First-principles data

Task: estimate the r2SCAN+D3(BJ) result for InSbS3 (C2/m, no. 12) ((100) plane strained biaxially by +1%) (remark: without LO-TO splitting).
Answer: ω_max(Γ) 317 cm⁻¹

Experimentally, CuO (monoclinic tenorite, C2/c) has a highest zone-centre phonon of 633.5 cm⁻¹ (powder, in situ Raman).
Q: What does r2SCAN meta-GGA give for CuO (P4_2/mmc, no. 131) (remark: without LO-TO splitting)?
A: The ω_max(Γ) is 537 cm⁻¹.

Task: estimate the DFT (PBEsol) result for IrCo4 (I4/m) (remark: without LO-TO splitting).
Answer: ω_max(Γ) 253 cm⁻¹

Task: estimate the DFT (PBEsol) result for Mg6TiO8 (Fm-3m, no. 225) (remark: without LO-TO splitting).
Answer: ω_max(Γ) 650 cm⁻¹

Q: What does DFT (PBEsol) give for TaW3Mo4 (Pmmm, no. 47) (remark: without LO-TO splitting)?
A: The ω_max(Γ) is 268 cm⁻¹.

Q: What does r2SCAN+D3(BJ) give for HRhS2 (Pmn21) (+2% biaxial strain in the (010) plane, other dimensions held) (remark: without LO-TO splitting)?
A: The ω_max(Γ) is 2608 cm⁻¹.

Q: What does DFT (PBEsol) give for HfTiCN (I4_1md, no. 109) (remark: without LO-TO splitting)?
A: The ω_max(Γ) is 676 cm⁻¹.

Q: What does DFT (PBEsol) give for AgMn2TlTe4 (I-42m) (remark: without LO-TO splitting)?
A: The ω_max(Γ) is 202 cm⁻¹.

Task: estimate the r2SCAN meta-GGA result for La6LuScO2 (Fm-3m, no. 225) ((001) plane strained biaxially by -0.5%) (remark: without LO-TO splitting).
Answer: ω_max(Γ) 316 cm⁻¹

Q: What does DFT (PBEsol) give for ordered Ba0.5Ca0.5CuAs0.5P0.5 (C2/m, no. 12) (remark: without LO-TO splitting)?
A: The ω_max(Γ) is 303 cm⁻¹.

Task: estimate the r2SCAN meta-GGA result for Pb3SnSe3Te (R3m, no. 160) ((0001) plane strained biaxially by -1%) (remark: without LO-TO splitting).
Answer: ω_max(Γ) 154 cm⁻¹

Q: What does PET-OMat-S (machine-learned potential) give for ordered Sn0.5Ge0.5Se2 (C2, no. 5) (remark: without LO-TO splitting)?
A: The ω_max(Γ) is 269 cm⁻¹.

Task: estimate the r2SCAN meta-GGA result for Ruddlesden-Popper Ba2SnO4 (I4/mmm) (+4.5% shear strain between [001] and [100]) (remark: without LO-TO splitting).
Answer: ω_max(Γ) 605 cm⁻¹

Q: What does PET-OMAD-S (machine-learned potential) give for InGa3Al3P7 (R3m) (remark: without LO-TO splitting)?
A: The ω_max(Γ) is 454 cm⁻¹.

Task: estimate the PET-OMAD-S (machine-learned potential) result for BaCu2Al3 (P6/mmm, no. 191) (remark: without LO-TO splitting).
Answer: ω_max(Γ) 306 cm⁻¹

Q: What does HSE06 hybrid DFT give for NiGa (Cmcm, no. 63) (lattice parameters set to NbGa values) (remark: without LO-TO splitting)?
A: The ω_max(Γ) is 159 cm⁻¹.

Q: What does r2SCAN meta-GGA give for BeZn4S4Te (R3m) (remark: without LO-TO splitting)?
A: The ω_max(Γ) is 592 cm⁻¹.

Q: What does DFT (PBEsol) give for LaAg2Zn (R-3m, no. 166) (remark: without LO-TO splitting)?
A: The ω_max(Γ) is 161 cm⁻¹.

Task: estimate the r2SCAN meta-GGA result for Ge2Sn5Si (Cmm2) (-3% biaxial strain in the (001) plane) (remark: without LO-TO splitting).
Answer: ω_max(Γ) 359 cm⁻¹

In the lab, unstrained Se (trigonal, P3121) shows a highest zone-centre phonon of 237 cm⁻¹ (A1 mode, Raman scattering).
Task: estimate the r2SCAN+D3(BJ) result for trigonal Se (P3121) (+4.5% biaxial strain in the (0001) plane) (remark: without LO-TO splitting).
Answer: ω_max(Γ) 247 cm⁻¹

Task: estimate the MACE-MPA-0 (machine-learned potential) result for Nb4N5 (I4/m, no. 87) (remark: without LO-TO splitting).
Answer: ω_max(Γ) 508 cm⁻¹

Task: estimate the HSE06 hybrid DFT result for RbBr2 (C2/m, no. 12) (remark: without LO-TO splitting).
Answer: ω_max(Γ) 254 cm⁻¹

Task: estimate the DFT (PBEsol) result for Ti3Mo3Ge2Si (P-62m, no. 189) (-2% axial strain in the [0001] direction) (remark: without LO-TO splitting).
Answer: ω_max(Γ) 458 cm⁻¹

Q: What does r2SCAN meta-GGA give for IrGaS (Pmn2_1, no. 31) (remark: without LO-TO splitting)?
A: The ω_max(Γ) is 419 cm⁻¹.

Q: What does HSE06 hybrid DFT give for Ca2RhCuGa (Imm2) (remark: without LO-TO splitting)?
A: The ω_max(Γ) is 232 cm⁻¹.

Task: estimate the r2SCAN meta-GGA result for CuGaGe2O6 (R3, no. 146) (remark: without LO-TO splitting).
Answer: ω_max(Γ) 699 cm⁻¹

Task: estimate the HSE06 hybrid DFT result for CaMgAsH (P4/nmm, no. 129) (remark: without LO-TO splitting).
Answer: ω_max(Γ) 897 cm⁻¹

Task: estimate the DFT (PBEsol) result for delafossite YCuO2 (R-3m) (+1.6% biaxial strain in the (0001) plane) (remark: without LO-TO splitting).
Answer: ω_max(Γ) 669 cm⁻¹

Task: estimate the DFT (PBEsol) result for TiAlO3 (R-3) (+1% biaxial strain in the (0001) plane, other dimensions held) (remark: without LO-TO splitting).
Answer: ω_max(Γ) 694 cm⁻¹

Q: What does rev-vdW-DF2 give for HfNb2 (P-6m2) (remark: without LO-TO splitting)?
A: The ω_max(Γ) is 190 cm⁻¹.

Task: estimate the MACE-MPA-0 (machine-learned potential) result for MnNi7 (Fm-3m) (-1.5% biaxial strain in the (001) plane) (remark: without LO-TO splitting).
Answer: ω_max(Γ) 294 cm⁻¹

Q: What does MACE-MPA-0 (machine-learned potential) give for LaPdZn2Al (Imm2, no. 44) (remark: without LO-TO splitting)?
A: The ω_max(Γ) is 218 cm⁻¹.